{"compound": "SrSi₆N₈", "space_group": "Imm2", "system": "temperature: 300", "method": "HSE", "mean lattice thermal conductivity with one isotope of each element at 300 K by the Boltzmann equation in HSE06 [W/(m K)]": 13.24, "share of the heat-carrying phonons' scattering that is by four-phonon collisions at 300 K by the Boltzmann equation in HSE06 [%]": 12.3, "free path beyond which half of the heat is carried at 300 K by the Boltzmann equation in HSE06 [nm]": 19.6}
{"compound": "Mg₄FeRh₅", "space_group": "P4/mmm", "method": "r²SCAN", "formation energy [eV per atom]": -0.44}
{"compound": "MoNi₅Cu₂", "space_group": "I4/mmm", "system": "(001)-oriented surface, no spin", "method": "r²SCAN", "surface energy [J/m²]": 1.96}
{"compound": "Ti2Sn3O10", "space_group": "Cmm2", "method": "DD-r2SCANH with spin-orbit coupling", "excess of the least direct gap over the band gap by DD-r2SCANH [eV]": 0.00}
{"compound": "W2Fe3P", "space_group": "P63/mmc", "method": "r²SCAN", "density [g/cm³]": 12.59, "energy above competing phases [meV/atom]": 71, "cohesive energy [eV/atom]": 5.66, "states at Fermi level [per eV per atom]": 0.40}
{"compound": "Cu2ZnSiTe4", "space_group": "I-4", "method": "r2SCAN+rVV10", "lowest optical vibration at Γ [cm⁻¹]": 56, "highest vibration at Γ, with the longitudinal shift [cm⁻¹]": 345, "polar coupling factor 1/ε∞ − 1/ε0": 0.0104}
{"compound": "BaCu₂SnS₄ (CBTS)", "space_group": "P3₁21", "system": "(112̄1)-oriented surface", "method": "r2SCAN+rVV10", "remark": "may be polar", "surface energy [J/m²]": 0.71}
{"compound": "In₂GeS", "space_group": "I4̄2d", "system": "temperature: 300", "method": "Boltzmann equation in PET-OMAD, on a structure that the potential relaxed and DFT didn't", "share of the lattice thermal conductivity that is tunnelling between modes at 300 K by the Boltzmann equation in a learned potential [%]": 2.27, "share of the heat-carrying phonons' scattering that is by four-phonon collisions at 300 K by the Boltzmann equation in a learned potential [%]": 29.4, "free path beyond which half of the heat is carried at 300 K by the Boltzmann equation in a learned potential [nm]": 86.1, "lattice thermal conductivity along a at 300 K by the Boltzmann equation in a learned potential [W/(m K)]": 5.35, "lattice thermal conductivity along b at 300 K by the Boltzmann equation in a learned potential [W/(m K)]": 5.35, "lattice thermal conductivity along c at 300 K by the Boltzmann equation in a learned potential [W/(m K)]": 4.60}
{"compound": "LiGaO₂ (lithium gallate)", "space_group": "Pna2₁", "measured": "thermal conductivity 17 W/(m K) (single crystal, 295 K, 3-omega)", "method": "Boltzmann equation in r2SCAN", "share of the lattice thermal conductivity that is tunnelling between modes at 300 K by the Boltzmann equation in r2SCAN [%]": 0.96, "ratio of the best direction's lattice thermal conductivity to the worst's at 300 K by the Boltzmann equation in r2SCAN": 1.16, "lattice thermal conductivity in its worst direction at 300 K by the Boltzmann equation in r2SCAN [W/(m K)]": 20.05, "mean width of the phonons, as a share of their frequency, at 300 K by the Boltzmann equation in r2SCAN [%]": 0.93, "mean lattice thermal conductivity in r2SCAN at 300 K [W/(m K)]": 21.75}
{"compound": "double perovskite Ba₂LuSbO₆", "method": "r2SCANh", "electronic permittivity": 3.86, "lowest optical vibration at Γ [cm⁻¹]": 75, "highest vibration at Γ, with the longitudinal shift [cm⁻¹]": 775}
{"compound": "As₂O₅ (arsenic pentoxide)", "space_group": "P2₁2₁2₁", "method": "r2SCAN+rVV10", "lattice thermal conductivity in its best direction at 300 K by the Boltzmann equation in r2SCAN [W/(m K)]": 9.44}
{"compound": "MgZn₃Te₄", "space_group": "I4̄2m", "system": "temperature: 300, bands: hse06, carriers: electrons, doping: 18", "method": "strained cells' stresses (r2SCAN)", "longitudinal modulus, as AMSET was given it [GPa]": 75}
{"compound": "HoIr₃Ge₇", "space_group": "R3̄c", "method": "r2SCAN+rVV10", "volume [Å³ per atom]": 16.6}
{"compound": "TiTaN", "space_group": "P4/nmm", "method": "r2SCAN, intrinsic part, bands filled at 300 K", "spin Hall conductivity in r2SCAN [ħ/e S/cm]": -846, "spin Hall conductivity in r2SCAN with the spin along its own flow [ħ/e S/cm]": 220}
{"compound": "SrAlGeF", "space_group": "P4/nmm", "method": "r²SCAN", "density [g/cm³]": 4.32, "energy above competing phases [meV/atom]": -5, "cohesive energy [eV/atom]": 4.44, "states at Fermi level [per eV per atom]": 0.06}
{"compound": "Nb3Al2", "space_group": "P4/mbm", "system": "(110) surface", "method": "r²SCAN", "work function [eV]": 3.61}
{"compound": "Ni₂V₄O₉", "space_group": "Cc", "method": "r2SCAN+U", "largest atomic moment [μB]": 1.64, "lead of parallel spins over the best other order [meV per magnetic atom]": -34}
{"compound": "ZrNbNi₆", "space_group": "P6̄m2", "method": "revTPSS", "net magnetic moment [μB per atom]": 0.00}
{"compound": "Ba2Ag2Te3", "space_group": "C2/m", "system": "temperature: 300", "method": "HSE", "lattice thermal conductivity in its best direction at 300 K by the Boltzmann equation in HSE06 [W/(m K)]": 0.62, "mean lattice thermal conductivity with one isotope of each element at 300 K by the Boltzmann equation in HSE06 [W/(m K)]": 0.51, "share of the heat-carrying phonons' scattering that is by four-phonon collisions at 300 K by the Boltzmann equation in HSE06 [%]": 17.8, "free path beyond which half of the heat is carried at 300 K by the Boltzmann equation in HSE06 [nm]": 14.8, "lattice thermal conductivity along a at 300 K by the Boltzmann equation in HSE06 [W/(m K)]": 0.48, "lattice thermal conductivity along b at 300 K by the Boltzmann equation in HSE06 [W/(m K)]": 0.62}
{"compound": "MgSc₂S₃", "space_group": "C2/m", "method": "r²SCAN", "density [g/cm³]": 3.29, "energy above competing phases [meV/atom]": 75, "cohesive energy [eV/atom]": 5.00, "states at Fermi level [per eV per atom]": 0.44}
{"compound": "ottemannite tin sesquisulfide", "space_group": "Pnma", "method": "G₀W₀@r2SCAN, with spin-orbit coupling where it matters, at 300 K", "density-of-states mass of the electrons by G0W0 [mₑ]": 1.84}
{"compound": "ZrCo₂Si₂", "space_group": "I4/mmm", "method": "r²SCAN", "net magnetic moment [μB per atom]": 0.00}
{"compound": "Sc₂OsPb", "space_group": "P4/mmm", "method": "r²SCAN", "mean ε2 of the transitions between bands from 800 to 2500 nm": 33.3, "mean absorption of a small sphere in water from 700 to 1350 nm [μm² per μm³]": 5.7, "mean absorption of a small sphere in water from 400 to 700 nm [μm² per μm³]": 12.0}
{"compound": "MgCd₄O₅", "space_group": "I4̄", "system": "(210)-oriented surface", "method": "r²SCAN", "ionization potential [eV]": 5.86}